calcium cadmium arsenide (Ca<sub>2</sub>CdAs<sub>2</sub>) (Cmc2<sub>1</sub>), (010) slab, film thickness 16.2 Å
functional: HSEsol
computed bandgap: 1.20 eV
experimental value: bulk Ca2CdAs2 (Cmc21): band gap 1.0 eV (UV/vis absorption)

cobalt platinum selenide (CoPt<sub>3</sub>Se<sub>8</sub>) (R-3m)
functional: PBEsol
remark: doubtful: it includes the strain energy of another functional's geometry
ΔH<sub>f</sub>: -0.35 eV per atom

ScSb<sub>3</sub>Se<sub>4</sub>Te<sub>2</sub> (Pm), atomically thin sheet, thickness 1 layer
functional: HSE06+D3
remark: doubtful
VBM depth below vacuum: 4.97 eV

VCr (Imma), (110) surface, 5.8 Å film
functional: LDA
DOS near E<sub>F</sub> (about ±0.2 eV): 1.264 states/eV per atom

zirconium ruthenium telluride (Zr<sub>6</sub>RuTe<sub>2</sub>) (P31m)
functional: LDA
DOS near E<sub>F</sub> (about ±0.4 eV): 0.839 states/eV per atom

Ba<sub>3</sub>CaAu<sub>2</sub>O<sub>4</sub>Cl<sub>2</sub> (Pm)
functional: r2SCAN
average electron effective mass: 0.69 m₀

Mn3Ga (P21/m), In substituting for Ga, 1 in 8
functional: r2SCAN
remark: doubtful: the cell isn't fully relaxed
substitution energy E<sub>sub</sub>: 0.48 eV

Mg<sub>2</sub>ZnS<sub>2</sub>Se (Cmc2<sub>1</sub>), (110) slab, film thickness 18.0 Å
functional: LDA
VBM depth below vacuum: 6.52 eV

intermetallic Ir<sub>2</sub>Rh (I4/mmm), (101) slab, film thickness 10.5 Å
functional: PBEsol
computed bandgap: 0.00 eV

TaMoCo5Pt (Amm2), Zr substituting for Ta, 25% Zr
functional: PBEsol
lattice parameter a: 4.150 Å
cell parameter along the b axis: 5.265 Å
c-axis lattice parameter: 8.886 Å
⟨d<sub>NN</sub>⟩ (dopant site, 12-fold coordination): 2.631 Å
ΔV<sub>atom</sub>/V<sub>atom</sub>: 0.744 %

thortveitite-type indium germanate (C2/m)
functional: evGW0@PBEsol
computed largest eigenvalue gap in the neighborhood of the Fermi level: 3.760 eV
computed HOMO-LUMO gap: 3.760 eV
experimental value: band gap 4.43 eV

Sr3AuIn3Ge2 (P-62m), (10-10) surface, 6.5 Å film
functional: PET-OMAD-S (machine-learned potential)
E<sub>surf</sub>: 0.79 J/m^2